Calculated properties

With DFT (PBEsol), we obtain for cubic Pd$_3$Au (space group Pm$\bar{3}$m, No. 221) (at the lattice parameters of Ag$_3$Au) an average DOS within approximately ±0.2 eV of the Fermi level of 1.454 states/eV per atom.
Calculations on rhombohedral Sb$_2$SeTe$_2$ (space group R3m, No. 160) with PET-MAD-S 1.6+D3(BJ) (machine-learned potential) yield a V/N of 30.7 Å³ per atom. Measurements on Sb2SeTe2 (R-3m) find a volume of 30.32 Å³/atom (302 K, diffraction).
Calculations on quartz-type BeF$_2$ (space group P3$_1$21, No. 152) (+2.25% [11$\bar{2}$0]/[0001] shear strain) with DFT (PBE) (remark: without LO-TO splitting) yield a highest Γ-point phonon frequency of 849 1/cm.
Calculations on trigonal LiInTe$_2$ (space group P3m1, No. 156) (+1.5% (0001) biaxial strain) with DFT (PBEsol) yield a V/N of 32.6 Å³ per atom.
Calculations on hexagonal ZrCo$_6$Ge$_3$Si$_3$ (space group P$\bar{6}$m2, No. 187) (+1.6% strain along the [1$\bar{1}$00] axis, no transverse cell relaxation) with MACE-MPA-0 (machine-learned potential) yield an E$_{strain}$ of 2.936 meV/atom and a uniaxial normal stress (compression negative) of 4.535 GPa.
With DFT (r2SCAN), we obtain for tetragonal ordered Ge$_{0.25}$Si$_{0.75}$ (space group P$\bar{4}$m2, No. 115) (-4.5% (001) biaxial strain) a V/N of 19.6 Å³ per atom.
With DFT (PBE), we obtain for trigonal CrCdSTe (space group P3m1, No. 156) (at the lattice parameters of CrMnSTe) an average DOS within approximately ±0.2 eV of the Fermi level of 0.508 states/eV per atom, a mean Fermi velocity ⟨v$_F$⟩ of 2.385 10⁵ m/s, a spin polarization ratio near the Fermi energy of 28.17 % and a largest atomic spin magnetic moment of 2.578 μ_B.
Calculations on MoReS3Se (space group P3m1) with DFT-LDA yield an average DOS within approximately ±0.2 eV of the Fermi level of 0.402 states/eV per atom.
Calculations on cubic AuAg (space group Pm$\bar{3}$m, No. 221) with DFT (r2SCAN) yield an average DOS within approximately ±0.2 eV of the Fermi level of 0.259 states/eV per atom.
With PET-MAD-S 1.6 (machine-learned potential), we obtain for tetragonal Tl$_4$PbTe$_3$ (space group I4/mcm, No. 140) (+1.5% (001) biaxial strain) an E$_{strain}$ of 2.383 meV/atom and a mean in-plane stress (negative in compression) of 0.743 GPa.
With DFT-LDA, we obtain for trigonal Mo$_2$S$_2$SeTe (space group P3m1, No. 156) (-3% (0001) biaxial strain) a V/N of 18.3 Å³ per atom.
With optB88-vdW, we obtain for orthorhombic Ni$_3$B (space group Pnma, No. 62) (at a pressure of 12 GPa) a V/N of 9.0 Å³ per atom. Experimentally, Ni3B (Pnma) at ambient pressure has a volume of 9.48 Å³/atom (293 K, diffraction).